DFT results

At the HSE06 hybrid DFT level, AsCu₂PPt₂S₄ (space group Cm, No. 8) (at 4 GPa) shows a calculated band gap of 0.7 eV. According to DFT (PBEsol), SbTe₂Tl (space group R3m, No. 160) (remark: without LO-TO splitting) has a highest-frequency Γ mode without LO–TO splitting of 145 cm^-1. At the HSE06 hybrid DFT level, PbS₅Sr₄ (space group I4/mmm, No. 139) shows a calculated lowest direct bandgap of 2.016 eV. According to EAM (force field), TaPd (space group P4/nmm) (-0.8% uniaxial strain along [100]) has a V/N of 17 Å³ per atom. At the RS-DDH level, AlBN₂ (space group P4̄m2, No. 115) shows a calculated lowest direct bandgap of 4.809 eV. According to PET-OMAD-S (machine-learned potential), ordered SrBr₁.₅Cl₀.₅ (space group P4̄m2, No. 115) has a VRH shear modulus G of 9.94 GPa, an isotropic Young's modulus in the Voigt–Reuss–Hill (VRH) scheme of 27.02 GPa, a highest Gamma-point phonon wavenumber of the calculated cell of 145.4 cm^-1, an alloy formation enthalpy from the Fm3̄m parent compounds SrCl₂ and SrBr₂ of 10.62 meV per atom, a Poisson's ratio (Voigt–Reuss–Hill average) of 0.359 and a longitudinal sound velocity vl (polycrystalline) of 3.367 km s⁻¹. According to DD-RSH-CAM, Br₄Rb₂Se (space group I4/mmm, No. 139) (ε_biax = +2% in the (110) plane, all other strains zero) has a calculated band gap of 4.5 eV. At the PET-MAD-S 1.6 (machine-learned potential) level, As₄Ga₃In₂Sb (space group R3m, No. 160) shows a V/N of 26 Å³ per atom. According to GFN1-xTB (tight binding), As₆Ga₅In (space group P31m, No. 157) has a V/N of 24 Å³ per atom. At the DFT-LDA level, LaPdZn₄ (space group F4̄3m, No. 216) shows a heat of formation of -0.3 eV per atom. According to HSE06 hybrid DFT, NiRhSc₂ (space group P4/mmm, No. 123) (fixed Sc₂RhPd cell) has a lowest ω_opt(Γ) (< 0 if imaginary) of 114.7 cm^-1. According to HSE06 hybrid DFT, GaPtZr (space group P6₃/mmc, No. 194) (+1.5% [112̄0] uniaxial strain) has a calculated band gap of 0.0 eV. At the PET-MAD-S 1.6 (machine-learned potential) level, CdLi₂SSeSnTe₂ (space group Cm, No. 8) shows a lowest ω_opt(Γ) (< 0 if imaginary) of 50.81 cm^-1. At the DFT (PBEsol) level, SZr₂ (space group P6₃/mmc, No. 194) shows an electronic density of states near the Fermi level (within about 0.2 eV) of 0.435 states/eV per atom, a ħω_p (directional average) of 2.733 eV, an in-plane Drude plasma frequency of 2.532 eV, a bare c-axis plasma frequency ωp,c of 3.096 eV, a directionally averaged resistivity–mean free path product of 25.65 10⁻¹⁶ Ω m² and an in-plane ρλ product of 28.70 10⁻¹⁶ Ω m². According to PET-OMAD-S+D3(BJ) (machine-learned potential), Ca₂GeI₆ (space group R3̄m, No. 166) (fixed Sr₂GeI₆ cell) (remark: without LO-TO splitting) has a highest-frequency Γ mode without LO–TO splitting of 219 cm^-1. Measurements on CrO2 (P42/mnm) find a highest zone-centre phonon of 682 cm⁻¹ (polarized Raman spectroscopy). At the DFT-LDA level, fluorite-type CrO₂ (remark: without LO-TO splitting) shows a highest-frequency Γ mode without LO–TO splitting of 630 cm^-1. At the DFT-LDA level, Al₂As₅In₄P (space group P3m1, No. 156) (remark: doubtful: the gap is so narrow that the bands may be inverted) shows a hole effective mass (harmonic mean over directions) of 0.065 m_0. According to HSE06 hybrid DFT, BaPd₂ (space group P6/mmm, No. 191) has an elastic stiffness constant C13 of 29.45 GPa, an elastic stiffness constant C33 of 65.63 GPa, an elastic stiffness constant C44 of 14.53 GPa, a Poisson's ratio (Voigt–Reuss–Hill average) of 0.355, a longitudinal sound velocity vl (polycrystalline) of 3.213 km s⁻¹ and an aggregate shear-wave velocity VS of 1.525 km s⁻¹. At the DD-r2SCANH level, RbLiBr2 (space group Immm) (+1.5% uniaxial strain along [100]) shows a calculated band gap of 7.3 eV. According to PET-OMAD-S (machine-learned potential), BeHg4Se5 (space group I-4) (+2% biaxial strain in the (001) plane) has a V/N of 26 Å³ per atom. At the HSE06 hybrid DFT level, ordered Cs₀.₅K₀.₅F (space group R3̄m, No. 166) (fixed RbKF₂ cell) shows a calculated lowest direct bandgap of 8.023 eV. At the DFT (PBEsol) level, SrSn2Se3 (space group P-3m1) shows an average κL at 300 K of 1.478 W/m·K, a 300 K lattice thermal conductivity (LTC) transverse to the c axis of 1.484 W/m·K, a lattice contribution to the c-axis thermal conductivity at 300 K of 1.467 W/m·K, a κl,avg (300 K, no isotope scattering) of 1.486 W/m·K and a lowest ω_opt(Γ) (< 0 if imaginary) of 45.08 cm^-1. According to PET-OMAD-S (machine-learned potential), Ag₂BeBrI₃ (space group Cm, No. 8) has a bulk modulus B of 16 GPa. According to MS-B86bl, KNS3 (space group R3m) (remark: doubtful: it includes the strain energy of another functional's geometry) has a heat of formation of 0.1 eV per atom. At the OFR2 level, Ti4MoAl (space group P4/mmm) (on the lattice of V4MoAl) shows an electronic density of states near the Fermi level (within about 0.2 eV) of 1.100 states/eV per atom. At the LMBJ level, BaHf₂O₆Sr (space group Imm2, No. 44) shows an electron effective mass of 0.68 m_0. At the SCAN level, CsHgRbTe (space group F4̄3m, No. 216) shows a hole effective mass (harmonic mean over directions) of 0.960 m_0. At the GW (G0W0@PBE) level, CuRb₅Sb₂ (space group R3̄m, No. 166) shows a calculated band gap of 1.4 eV. At the DFT (PBEsol) level, AsCuO₄Pb (space group P1̄, No. 2) shows a static εr of 14. At the r2SCAN+D3(BJ)-ATM level, ClCs₅F₄ (space group C2/m, No. 12) shows an electron effective mass of 0.42 m_0. According to DFT (PBEsol), full-Heusler GeRu₂Ti (remark: without LO-TO splitting) has a highest-frequency Γ mode without LO–TO splitting of 246 cm^-1. According to r2SCAN meta-GGA, YHf2N3 (space group P-3m1) (-1% uniaxial strain along [0001]) has a unit-cell parameter a of 3.271 Å, a lattice parameter c of 8.004 Å, a ρ_calc of 10.93 g/cm3, a mean nearest-neighbour distance of 2.278 Å, a shortest Hf–neighbor distance in the first coordination shell of 2.241 Å and a longest Hf bond length in the first coordination shell of 2.290 Å.